DFT results

Q: What does r2SCAN give for IrY₂O₆ in P321, trigonal?
A: The bulk modulus is 124 GPa.

Q: What does an estimate of Ce³⁺'s light (PBEsol ΔSCF and a learned potential's force constants, scaled to measurement) give for strontium gallate in P2₁/c, monoclinic?
A: The estimated E_em (Ce³⁺, 5d→4f) is 2.87 eV.

Q: What does HSEsol give for SnHf₃O₈ in P1̄, triclinic?
A: The calculated E_g (direct) is 5.09 eV, the calculated E_g^SOC is 5.07 eV, the D_calc is 9.53 g/cm³ and the ΔE vs. competing phases is 43 meV per atom.

Task: estimate the r2SCAN result for Al₃Hf₄ in P6/mmm, hexagonal.
Answer: G-modulus 98 GPa and modulus of elasticity 233 GPa